Computed values

monoclinic FeCoSn2 intermetallic [P2/m, No. 10], (1 0 0) surface, terminated by half a plane of Fe, with Co beneath; DFT-r2SCAN; surface energy 1.20 J/m²
Ag2GeTeS2 [Imm2], Ag vacancy, in the growth that favours it most; r²SCAN+rVV10 with HSE06 band edges; formation energy with Fermi level at valence band top (charge 0) 0.83 eV; formation energy with Fermi level at valence band top (charge -1) 0.87 eV
tetragonal Mo2MnB2 (molybdenum manganese boride) [P4/mbm, No. 127], (2 0 1) surface, B-terminated, with Mo beneath; DFT-r2SCAN; moment within spheres of topmost atoms (Mn) 3.19 μB
BiSbS3 [Pnma, No. 62], chemically disordered alloy; r²SCAN+rVV10; volume 25.0 Å³ per atom
CuIn3P2Te2 [P-4m2], (001) surface, ending in half a plane of Cu over Te; r²SCAN+rVV10; surface energy 0.43 J/m²
hexagonal rubidium magnesium fluoride [P6_3/mmc, No. 194], strontium on the rubidium site (SrRb), site 2b at 0 0 0.25; r²SCAN with HSE06 band edges (remark: further charges may be stable); unpaired electrons (charge +1) 0.00; unpaired electrons (charge 0) 1
γ-titanium aluminide [P4/mmm, No. 123]; DFT-r2SCAN; formation energy -0.45 eV per atom; vs experiment: formation enthalpy = -0.377 eV per atom
Fr2BeH4 [Pnma]; DFT-r2SCAN; calculated least direct gap 4.55 eV; calculated band gap with spin-orbit coupling 4.48 eV; calculated least direct gap with spin-orbit coupling 4.52 eV
tetragonal ZrCuGe2 (zirconium copper germanide) [P4/nmm, No. 129], dilute boron on the germanium site (BGe); DFT-r2SCAN (remark: with a chemical potential of -0.12 eV for the replaced atom); heat of solution from its element 1.35 eV
aluminium phosphate-31, (10-10) surface, terminated by O (out of 4 O), with AlPO, O, 3 O (out of 4 O) and AlPO3 beneath, from the bulk band edges; DFT-r2SCAN; ionization energy 10.44 eV
CaCr2Al20 [Fd-3m], (110) surface, ending in 3 Al (out of 5 Al) over CrAl and, on the other side, ending in 2 Al over 2 Al (out of 5 Al) and CaCrAl5; DFT-r2SCAN; mean surface energy 1.13 J/m²; mean tensile surface stress averaged over directions 2.1 N/m
half-Heusler TiCoAs [F-43m], (100) surface, ending in half a plane of Co over TiAs; DFT-r2SCAN; tensile surface stress averaged over directions 2.0 N/m
triclinic Ti2O(PO4)2 [P-1, No. 2], sulfur on the oxygen site (SO), site 2i at 0.13 0.78 0.98; DD-RSH-CAM; transition level above valence band (+2/+1) 2.69 eV; transition level below conduction band (+2/+1) 4.80 eV; transition level above valence band (+1/0) 3.35 eV; transition level below conduction band (+1/0) 4.14 eV
pseudowollastonite (calcium metasilicate) [C2/c, No. 15], interstitial hydrogen (H_i); r²SCAN with HSE06 band edges; transition level above valence band (+1/-1) 4.22 eV; transition level below conduction band (+1/-1) 2.31 eV
monoclinic yttrium pentaphosphide [P2_1/m, No. 11], neutral phosphorus monovacancy (VP), site 4f at 0.29 0.53 0.4, P-rich; DFT-r2SCAN; unrelaxed formation energy 2.31 eV
BeSiAsP [Cc], (010) surface, ending in SiAs over BeP; DFT-r2SCAN; surface energy 1.09 J/m²
schmitterite (uranyl tellurite) [Pbcm, No. 57]; r²SCAN+rVV10; energy above hull 0.0 meV/atom; cohesive energy 5.63 eV/atom; density 7.13 g/cm³; formation energy with spin-orbit coupling -2.389 eV/atom; vs experiment: density = 6.878 g/cm³ (schmitterite), formation enthalpy = -1605 kJ/mol (298.15 K, National Bureau of Standards evaluation of thermochemical measurements)
orthorhombic Ba2Ge2Te5 [Pna2_1, No. 33], interstitial hydrogen (H_i), in the growth that favours it most; r²SCAN+rVV10 with HSE06 band edges; formation energy with Fermi level at valence band top (charge +1) 0.61 eV; formation energy with Fermi level at valence band top (charge -1) 2.75 eV
cubic barium selenide [Pm-3m, No. 221], (1 1 0) surface, BaSe-terminated, with BaSe beneath, from the bulk band edges; r²SCAN+rVV10; ionization energy 4.11 eV; vs experiment: BaSe (cubic, Fm-3m): ionisation energy = 4.7 eV (298 K, photoelectric threshold)
orthorhombic Ba2Nb2O7 (barium niobium oxide) [Cmc2_1, No. 36], native niobium interstitial (Nb_i); r²SCAN with HSE06 band edges (remark: further charges may be stable); unpaired electrons (charge +5) 0.00; unpaired electrons (charge +4) 1; unpaired electrons (charge +3) 0.00; unpaired electrons (charge +2) 1
triclinic Ba2MoO5 (barium molybdenum oxide) [P1, No. 1], (0 1 1) surface, terminated by O (out of BaO), with O, MoO, Ba (out of BaO) and O beneath, from the bulk band edges; DFT-r2SCAN; electron affinity 2.62 eV
rhombohedral RbYO2 (rubidium yttrium oxide) [R-3m, No. 166], rubidium monovacancy (VRb); r²SCAN with HSE06 band edges (remark: further charges may be stable); zero phonon line (electron capture at charge 0) 4.28 eV; relaxation energy (electron capture at charge 0) 0.92 eV; mean phonon energy (electron capture at charge 0) 45 meV; lower bound on the Huang Rhys factor (electron capture at charge 0) 20.6; classical barrier to nonradiative capture (electron capture at charge 0) 3.05 eV; emission peak if radiative (electron capture at charge 0) 3.36 eV
β-gallium(III) oxide, Br_i migration, singly negative; RPA+ on HSE06's orbitals (remark: In r2SCAN a form with the displaced host atom further from the guest, or the host further rearranged, lies up to 0.2 eV below the lowest compact form; r2SCAN's value in the smaller cell, where this and the later corrections are taken, differs from the larger cell's by 0.21 eV; this method missed its lab check); migration barrier (along [0 1 0]) 0.74 eV
monoclinic Ca2Fe7O11 (calcium iron oxide) [C2/m, No. 12], (0 0 1) surface, O-terminated, with Fe beneath, from the bulk band edges; DFT-HSE06; ionization energy 5.51 eV
orthorhombic Cu2CdGeSe2S2 [Fmm2, No. 42], interstitial hydrogen (H_i), in the growth that favours it most; r²SCAN with HSE06 band edges; formation energy with Fermi level at valence band top (charge +1) 0.86 eV; formation energy with Fermi level at valence band top (charge -1) 2.93 eV
chalcostibite CuSbS2 [Pnma], F on S's site, site 4c at 0.38 0.25 0.6; r²SCAN+rVV10 with HSE06 band edges (remark: further charges may be stable); transition level above valence band (+1/-1) 1.11 eV; transition level below conduction band (+1/-1) 0.51 eV
CuAlTe0.208Se1.792 [I-42d, No. 122], chemically disordered alloy; r²SCAN+rVV10; volume 21.9 Å³ per atom
Ba2SrSeO6 [Fm-3m], Ba vacancy, in the growth that favours it most; r²SCAN with HSE06 band edges; formation energy with Fermi level in mid gap 1.51 eV
cubic copper(I) oxide [Pn-3m, No. 224], magnesium–hydrogen defect pair (Mg_Cu–H_i); DFT-HSE06 (remark: the host may rearrange around Mg_Cu–H_i(+1)); binding energy (positive if they attract) (Fermi level at the valence band's top) 0.00 eV
monoclinic Zr2TaTe6 (zirconium tantalum telluride) [C2/m, No. 12]; r²SCAN+rVV10; layer thickness between outermost nuclei 3.65 Å; layer strain when freed 0.0 %; layer spacing in the crystal 6.80 Å; shortest contact between layers 3.88 Å
polar orthorhombic hafnia, Ni_i migration, doubly positive, unpaired electrons: 2; CCSD(T) embedded in RPA+ (remark: The program warned of embedding_open_shell_cut; this method missed its lab check); migration barrier (along [0 0 1]) 2.38 eV
monoclinic Rb2WCl6 (rubidium tungsten chloride) [C2/m, No. 12], (2 0 -1) surface, RbCl3-terminated, with W beneath, from the bulk band edges; DFT-HSE06; ionization energy 5.68 eV